First-principles data

We ran GGA-PBEsol on Ti7AlN8 in #225 and found that its magnetic moment is 0.00 Bohr magnetons per atom. We ran HSE06 on Ba3V2O8 in R-3m and found that its magnetic moment is 0.00 Bohr magnetons per atom. We ran r²SCAN on ZnBa15O4F24 in #8 and found that its magnetic moment is 0.00 Bohr magnetons per atom. When CoFe3B4 in #6 is calculated with r²SCAN, the magnetic moment is 0.00 Bohr magnetons per atom. When ordered Ga0.75Al0.25N in #6 is calculated with r²SCAN, the magnetic moment is 0.00 Bohr magnetons per atom. When C11b PdZr2 is calculated with r2SCAN+rVV10, the magnetic moment is 0.00 Bohr magnetons per atom. We ran r2SCAN+U on V2Lu2O7 in #2 and found that its magnetic moment is 0.18 Bohr magnetons per atom. When V2Lu2O7 (Fd-3m) is measured, the net moment is 0.176 μB/atom (at 5 K, by magnetisation measurements, on a polycrystal). We ran r²SCAN on MoBi7Si8O28 in #1 (remark: the magnetic order is undecided) and found that its magnetic moment is 0.07 Bohr magnetons per atom.